At the r²SCAN+rVV10 level, the (001) intermetallic Ba3Pd2Cu surface (Pnma) shows a vacuum work function of 2.5 eV. At the r²SCAN+rVV10 level, CdSnSbAs (Cc) shows an elongation of the equilibrium morphology of 1.02, a Wulff shape flatness of 1.083, a surface area fraction of the dominant form on the equilibrium crystal shape of 31 %, an average surface energy of the equilibrium crystal shape of 0.61 J m⁻², an energy of formation for a particle 5 nanometres in size of 0.041 eV atom⁻¹ and a Wulff shape sphericity Ψ of 0.95. At the derived from HSE06, and from the study of doping limits (r²SCAN+rVV10, against HSE06's band edges) level, HgZn3S4 (I-42m) shows an energy span from the hole-doping limit to the electron-doping limit of 2.34 eV. According to r2SCAN meta-GGA, LiPd7As2 (lithium palladium arsenide) (I4/mmm) (species: O2) has an exothermicity of the O2 uptake reaction of 7.11 eV per molecule and an O2 uptake by weight in the first reaction step of 0.9 %. According to r²SCAN+rVV10, GeVTe6 (C2/m) has a formation enthalpy of -0.2 eV atom⁻¹. At the the study of a defect (r²SCAN, along one configuration coordinate) level, a substitutional O impurity at the F site (O_{F}) in pyrite-type MgF2 shows a defect luminescence FWHM at room temperature of 0.98 eV and a HR factor of the defect of 52.4. According to r2SCAN meta-GGA, the (001) facet of ZrSnTe (zirconium tin telluride) (P4/nmm) has a r2SCAN molecular adsorption energy of N2 of -0.12 eV. At the r2SCAN meta-GGA level, Zr3WN6 (zirconium tungsten nitride) (R3) shows a crystal density of 7.14 g/cm³ and a cohesive energy of the solid of 6.77 eV atom⁻¹. According to r2SCAN meta-GGA, the (33-1) facet of Ni5Ge3 (nickel germanide) (C2/c) (no spin) has a γ_surf of 1.5 J m⁻². According to r2SCAN meta-GGA, BaMgNi2 (Pmma) has a bulk modulus B of 38 GPa. At the HSE06 hybrid DFT level, NdCuO2 (R-3m) (remark: 4f levels left out) shows a calculated electronic band gap of 3.8 eV. Measurements on it find an optical gap of 3.14 eV (powder). At the band alignment in G0W0 (on r²SCAN's bands) level, the (010) facet of BiGaO3 (bismuth gallium oxide) (Pcca) (remark: about 0.7 eV less on a face of like energy) shows a min(HER margin, OER margin) at pH = 7 (G0W0, lowest-energy facet) of 0.62 eV.